DFT results

Al2PAs (space group R3m) (+0.75% uniaxial strain along [11-20]) was studied in SevenNet-l3i5+D3(BJ) (machine-learned potential) (remark: without LO-TO splitting), where its highest-frequency Γ mode without LO–TO splitting equals 420 cm-1.

half-Heusler LiInSn was studied in DFT (PBE) (remark: without LO-TO splitting), where its highest-frequency Γ mode without LO–TO splitting equals 200 cm-1.

rock-salt TiC was studied in rSCAN (remark: without LO-TO splitting), where its highest-frequency Γ mode without LO–TO splitting equals 515 cm-1.

trigonal KAlSnO4 (space group #159) was studied in MACE-MPA-0 (machine-learned potential) (remark: without LO-TO splitting), where its highest-frequency Γ mode without LO–TO splitting equals 902 cm-1.

Within MEAM (force field), monoclinic MnFeNi2 (space group #12) (remark: not the ground state; without LO-TO splitting) is found to have a highest-frequency Γ mode without LO–TO splitting of 261 cm-1.

As measured, CsF (Fm-3m) has a highest zone-centre phonon of 127 cm⁻¹ (film, far-infrared transmission). NaCl-type CsF (+3% (001) biaxial strain, out-of-plane dimension fixed) was studied in r2SCAN meta-GGA (remark: without LO-TO splitting), where its highest-frequency Γ mode without LO–TO splitting equals 128 cm-1.

rhombohedral Mn3SO6 (space group #146) was studied in PET-OMat-S (machine-learned potential) (remark: without LO-TO splitting), where its highest-frequency Γ mode without LO–TO splitting equals 695 cm-1.

Ga7AlN2Sb6 (space group R3m) was studied in MACE-MPA-0 (machine-learned potential) (remark: without LO-TO splitting), where its highest-frequency Γ mode without LO–TO splitting equals 529 cm-1.

L12 Pt3Zn (space group Pm-3m) was studied in SevenNet-l3i5 (machine-learned potential) (remark: without LO-TO splitting), where its highest-frequency Γ mode without LO–TO splitting equals 167 cm-1.

Within DFT (PBE), cubic SnZrO3 (space group #221) (under 5 GPa) (remark: without LO-TO splitting) is found to have a highest-frequency Γ mode without LO–TO splitting of 578 cm-1.

In the lab, Si0.5Ge0.5 (diamond-type random alloy, Fd-3m) shows a highest zone-centre phonon of 490 cm⁻¹ (film, 300 K, Raman scattering). orthorhombic ordered Si0.5Ge0.5 (space group #44) (+2% (001) biaxial strain, out-of-plane dimension fixed) was studied in SevenNet-0 (machine-learned potential) (remark: without LO-TO splitting), where its highest-frequency Γ mode without LO–TO splitting equals 379 cm-1.

monoclinic GePb2O6 (space group #5) was studied in MACE-MPA-0 (machine-learned potential) (remark: without LO-TO splitting), where its highest-frequency Γ mode without LO–TO splitting equals 685 cm-1.

rhombohedral Li2NbBiO6 (space group #148) (+2.25% (0001) biaxial strain, out-of-plane dimension fixed) was studied in DFT (PBE) (remark: without LO-TO splitting), where its highest-frequency Γ mode without LO–TO splitting equals 689 cm-1.

Within MACE-MPA-0 (machine-learned potential), tetragonal RbLaIrO4 (space group #107) (remark: without LO-TO splitting) is found to have a highest-frequency Γ mode without LO–TO splitting of 529 cm-1.

Within EAM (force field), FePt (space group Pm-3m) (on the lattice of FeCo) (remark: without LO-TO splitting) is found to have a highest-frequency Γ mode without LO–TO splitting of 276 cm-1.

Cs2CuYBr6 (space group Fm-3m) was studied in PBE+SOC (remark: without LO-TO splitting), where its highest-frequency Γ mode without LO–TO splitting equals 175 cm-1.

Experiment gives AlN (F-43m) a highest zone-centre phonon of 646 cm⁻¹ (film, infrared spectroscopic ellipsometry). AlN (-1.5% (11-20) biaxial strain) was studied in DFT (PBE) (remark: without LO-TO splitting), where its highest-frequency Γ mode without LO–TO splitting equals 725 cm-1.

Within PET-OMat-S (machine-learned potential), tetragonal HfVTi2O8 (space group #89) (remark: without LO-TO splitting) is found to have a highest-frequency Γ mode without LO–TO splitting of 748 cm-1.

Pb2ScNbO6 (space group Amm2) was studied in MACE-MPA-0 (machine-learned potential) (remark: without LO-TO splitting), where its highest-frequency Γ mode without LO–TO splitting equals 696 cm-1.

Within PET-OMat-S (machine-learned potential), tetragonal AlSnTe2 (space group #123) (at the lattice parameters of InSnTe2) (remark: without LO-TO splitting) is found to have a highest-frequency Γ mode without LO–TO splitting of 74 cm-1.

Within DFT (PBEsol), defect chalcopyrite HgGa2S4 (ε_[001] = +1%, uniaxial) (remark: without LO-TO splitting) is found to have a highest-frequency Γ mode without LO–TO splitting of 359 cm-1.

tetragonal KLaMoO4 (space group #107) was studied in MACE-MPA-0 (machine-learned potential) (remark: without LO-TO splitting), where its highest-frequency Γ mode without LO–TO splitting equals 546 cm-1.

hexagonal Na2Se (space group #194) (under 0.5 GPa) was studied in PET-OMAD-S (machine-learned potential) (remark: without LO-TO splitting), where its highest-frequency Γ mode without LO–TO splitting equals 239 cm-1.

A two-dimensional (2D) nanosheet of ordered MnCl1.5Br1.5 was studied in DFT (PBE) (remark: without LO-TO splitting), where its highest-frequency Γ mode without LO–TO splitting equals 286 cm-1.

Within SevenNet-l3i5 (machine-learned potential), orthorhombic CrMnAs2 (space group #58) (remark: without LO-TO splitting) is found to have a highest-frequency Γ mode without LO–TO splitting of 230 cm-1.

Within WC, TiN (remark: without LO-TO splitting) is found to have a highest-frequency Γ mode without LO–TO splitting of 531 cm-1.

Experiment gives unstrained KTaO3 (Pm-3m) a highest zone-centre phonon of 543 cm⁻¹ (powder, 300 K, infrared reflectivity). Within MACE-MPA-0 (machine-learned potential), cubic KTaO3 (+0.8% (111) biaxial strain) (remark: without LO-TO splitting) is found to have a highest-frequency Γ mode without LO–TO splitting of 479 cm-1.

Within optB88-vdW, rhombohedral GeZrN2 (space group #166) (remark: without LO-TO splitting) is found to have a highest-frequency Γ mode without LO–TO splitting of 544 cm-1.

Within MACE-MPA-0 (machine-learned potential), orthorhombic Pt3Pd5 (space group #35) (remark: without LO-TO splitting) is found to have a highest-frequency Γ mode without LO–TO splitting of 209 cm-1.

Measurements on unstrained GaS (β, P63/mmc) find a highest zone-centre phonon of 359.9 cm⁻¹ (298 K, A1g mode, Raman). hexagonal GaS (space group #187) (+3% (0001) biaxial strain, out-of-plane dimension fixed) was studied in PBE+D3(BJ) (remark: without LO-TO splitting), where its highest-frequency Γ mode without LO–TO splitting equals 339 cm-1.

Within MACE-MPA-0 (machine-learned potential), In2GaSbN4 (space group P3m1) (remark: without LO-TO splitting) is found to have a highest-frequency Γ mode without LO–TO splitting of 601 cm-1.

A two-dimensional (2D) nanosheet of SnZnTe2 was studied in DFT (PBE) (remark: without LO-TO splitting), where its highest-frequency Γ mode without LO–TO splitting equals 200 cm-1.